| formula | symmetry | functional | remark | result | experimental value |
|---|---|---|---|---|---|
| CaMnP2 | P21/m | DFT (r2SCAN) | - | largest atomic magnetic moment 3.52 μB; magnetisation μ0M 0.00 T; absolute DOS spin polarization at EF 0.0 %; energy gain of the FM state over the most stable alternative spin configuration -433 meV per magnetic atom | - |
| FeHf(BO3)2 | R-3 | DFT (PBE) | - | largest atomic magnetic moment 3.40 μB; magnetisation μ0M 0.45 T; energy gain of the FM state over the most stable alternative spin configuration 0.0 meV per magnetic atom | - |
| La3CrN3 | P63/m | DFT (r2SCAN) | - | largest atomic magnetic moment 1.05 μB; magnetisation μ0M 0.00 T; absolute DOS spin polarization at EF 0.0 %; energy gain of the FM state over the most stable alternative spin configuration -38 meV per magnetic atom | - |
| PtF3 | R-3 | DFT (PBE) | - | largest atomic magnetic moment 0.94 μB; magnetisation μ0M 0.00 T; energy gain of the FM state over the most stable alternative spin configuration -8 meV per magnetic atom | saturation moment per atom = 0.2 μB (LiSbF6 type, 4.2 K, magnetization vs 1/H) |
| Y3FeO6 | Amm2 | DFT (r2SCAN) | - | largest atomic magnetic moment 3.63 μB; magnetisation μ0M 0.00 T; energy gain of the FM state over the most stable alternative spin configuration -110 meV per magnetic atom | - |
| Mg2Mn2Fe6As5 | P4 | DFT (r2SCAN) | - | largest atomic magnetic moment 4.00 μB; magnetisation μ0M 0.44 T; absolute DOS spin polarization at EF 50 %; energy gain of the FM state over the most stable alternative spin configuration -72.8 meV per magnetic atom | - |
| GdCoSi3 | Pm-3m | DFT (r2SCAN) | - | largest atomic magnetic moment 7.06 μB; magnetisation μ0M 0.00 T; absolute DOS spin polarization at EF 0.0 % | - |
| Ac2CuO4 | I4/mmm | DFT (r2SCAN) | - | largest atomic magnetic moment 0.50 μB; magnetisation μ0M 0.00 T; energy gain of the FM state over the most stable alternative spin configuration -97 meV per magnetic atom | - |
| Fe2AlB2 MAB phase | - | DFT (PBE) | - | largest atomic magnetic moment 1.31 μB; magnetisation μ0M 0.67 T; absolute DOS spin polarization at EF 7 %; energy gain of the FM state over the most stable alternative spin configuration 19 meV per magnetic atom | ordered moment = 1.22 μB (for Fe, 5 K, SQUID saturation magnetization per Fe atom), saturation moment per atom = 0.5 μB (orthorhombic AlFe2B2 type, powder, SQUID magnetometry) |
| Mn(HCO2)2 | P21/c | r²SCAN+U+rVV10 | - | largest atomic magnetic moment 4.24 μB; magnetisation μ0M 0.00 T; energy gain of the FM state over the most stable alternative spin configuration -9 meV per magnetic atom | - |
| Ac2TiMoO6 | P21/c | r²SCAN+U | - | largest atomic magnetic moment 1.68 μB; magnetisation μ0M 0.17 T; energy gain of the FM state over the most stable alternative spin configuration -53 meV per magnetic atom | - |
| ZnCrS2 | Pm | DFT (r2SCAN) | the magnetic order is undecided | largest atomic magnetic moment 3.31 μB; magnetisation μ0M 0.58 T; absolute DOS spin polarization at EF 100 %; energy gain of the FM state over the most stable alternative spin configuration 4 meV per magnetic atom | - |